Li2S (Fm-3m): theory against experiment

Formation energy: calculated: HSE06+D3 -1.566 eV/atom; LDA -1.428 eV/atom | measured: -441.4 kJ/mol, or -1.525 eV/atom (formation enthalpy, 298 K); -447 kJ/mol, or -1.54 eV/atom (formation enthalpy, cubic); -106.9 kcal/mol, or -1.545 eV/atom (formation enthalpy, 298 K); -447.27 kJ/mol, or -1.5452 eV/atom (formation enthalpy, C1, 298.15 K)
Lattice constant a: calculated: LDA 5.572 Å | measured: 5.71 Å (fluorite, X-ray diffraction); 5.719 Å (fluorite); 5.72 Å (cF12)